Calculated properties

PBE0 gives cubic Mg2Ge a theoretical energy band gap of 1.18 eV. Experimentally, it has a band gap of 0.57 eV (CaF2 type, indirect, optical).
LDA predicts that h-TiAl2 has an a of 3.871 angstrom, a unit-cell parameter b of 11.97 angstrom, a lattice constant c of 3.933 angstrom, a mass per unit volume of 3.713 g/cm³ and an average nearest-neighbor distance of 2.688 angstrom. Measurements on TiAl2 (Cmmm) find a = 3.959, b = 12.094, c = 4.032 Å (diffraction, on the paper's own axes). Measurements on TiAl2 (I41/amd) find a density of 3.512 g/cm³ (X-ray density).
PBE0 gives ZrHf2S4Se2 (P3m1) (biaxially strained by +0.5% in the (0001) plane) a theoretical energy band gap of 1.89 eV.
PBE predicts that Li2ZnCdP2 (P-4m2) (+2% uniaxial deformation along [100]) has an average volume per atom of 17.7 Å³/atom.